Formula  Symmetry  System  Theory  Remark  Result  expt.
sphalerite zinc telluride  -  -  DFT (r2SCAN)  -  lattice parameter a 6.112 Å; ρ 5.613 g/cm^3; average nearest-neighbor distance ⟨dNN⟩ 2.647 Å; minimum distance from Zn to its nearest neighbors 2.647 Å; longest Zn–neighbour distance in the first coordination sphere 2.647 Å  a = 6.102 Å (sphalerite, 298 K), density 5.636 g/cm³ (zincblende)
Ga3PSb2  Pmm2  -  DFT (r2SCAN)  -  lattice parameter a 4.177 Å; cell length b 12.55 Å; c-axis length 5.888 Å; ρ 5.205 g/cm^3; average nearest-neighbor distance ⟨dNN⟩ 2.495 Å  -
RhNiAl2  #65  -  DFT (PBEsol)  -  lattice parameter a 5.877 Å; cell length b 5.903 Å; c-axis length 2.898 Å; ρ 7.122 g/cm^3; average nearest-neighbor distance ⟨dNN⟩ 2.537 Å  -
thallium(I) hexafluorophosphate  #148  -  DFT (r2SCAN)  doubtful: two programs disagree under PBEsol  lattice parameter a 7.329 Å  -
Ti4NiCu  P4/mmm  -  DFT (r2SCAN)  -  lattice parameter a 2.959 Å; c-axis length 10.16 Å; ρ 5.853 g/cm^3; average nearest-neighbor distance ⟨dNN⟩ 2.645 Å  -
TlCu3O2  #3  pressure: 5 GPa  DFT (r2SCAN)  doubtful: two programs disagree under PBEsol  lattice parameter a 4.170 Å; cell length b 4.052 Å; minimum distance from Tl to its nearest neighbors 2.650 Å; longest Tl–neighbour distance in the first coordination sphere 2.826 Å  -
α-zinc pyrovanadate  #15  -  DFT (r2SCAN)  -  lattice parameter a 7.470 Å; cell length b 8.263 Å; c-axis length 10.10 Å; ρ 3.950 g/cm^3; average nearest-neighbor distance ⟨dNN⟩ 1.741 Å; lattice parameter β (conventional cell) 111.6 deg  a = 7.428, b = 8.329, c = 10.089 Å (alpha, monoclinic, 300 K, powder XRD, on the paper's own axes)
Ti5Te  #65  pressure: 16 GPa  DFT (PBEsol)  -  lattice parameter a 4.234 Å; cell length b 12.31 Å; c-axis length 3.515 Å; ρ 6.648 g/cm^3; average nearest-neighbor distance ⟨dNN⟩ 2.664 Å; minimum distance from Ti to its nearest neighbors 2.638 Å  -
iodine bromide  #14  pressure: 3 GPa  rVV10  -  lattice parameter a 11.63 Å; cell length b 4.032 Å; c-axis length 12.71 Å; ρ 5.382 g/cm^3; average nearest-neighbor distance ⟨dNN⟩ 2.699 Å; minimum distance from I to its nearest neighbors 2.627 Å  IBr (orthorhombic, Cmc21) at ambient pressure: density 4.3 g/cm³ (298 K)
VRu2Zn  #123  -  DFT (r2SCAN)  -  lattice parameter a 2.988 Å; c-axis length 5.957 Å; ρ 9.941 g/cm^3; average nearest-neighbor distance ⟨dNN⟩ 2.572 Å  -
RaAgSF  #129  -  hybrid DFT (HSE06)  -  lattice parameter a 4.341 Å; c-axis length 9.552 Å; ρ 7.104 g/cm^3; average nearest-neighbor distance ⟨dNN⟩ 2.703 Å  -
CaS3  Aea2  -1.5% biaxial strain in the (001) plane  DFT (r2SCAN)  -  lattice parameter a 6.621 Å; cell length b 7.672 Å; c-axis length 6.954 Å; ρ 2.562 g/cm^3; average nearest-neighbor distance ⟨dNN⟩ 2.268 Å; minimum distance from S to its nearest neighbors 2.072 Å  -
MgAlB4  #71  -  DFT (r2SCAN)  -  lattice parameter a 3.041 Å; cell length b 5.251 Å; c-axis length 6.670 Å; ρ 2.948 g/cm^3; average nearest-neighbor distance ⟨dNN⟩ 1.971 Å  -
ZrSe3  P21/m  -  r2SCAN+D3(BJ)  -  lattice parameter a 5.428 Å; cell length b 3.759 Å; c-axis length 9.479 Å; ρ 5.683 g/cm^3; average nearest-neighbor distance ⟨dNN⟩ 2.539 Å; lattice parameter β (conventional cell) 97.47 deg  a = 5.411, b = 3.749, c = 9.44 Å (on the paper's own axes)
L12 titanium trialuminide  -  -  DFT (r2SCAN)  -  lattice parameter a 3.954 Å; ρ 3.460 g/cm^3; average nearest-neighbor distance ⟨dNN⟩ 2.796 Å  a = 3.972 Å (metastable L1_2, AuCu3 type, made by splat cooling); TiAl3 (I4/mmm): density 3.36 g/cm³
H5NBr2  Imm2  at 4 GPa  HSE06+D3  -  lattice parameter a 5.516 Å; cell length b 5.598 Å; c-axis length 6.883 Å; ρ 2.795 g/cm^3; average nearest-neighbor distance ⟨dNN⟩ 1.266 Å; minimum distance from Br to its nearest neighbors 1.481 Å  -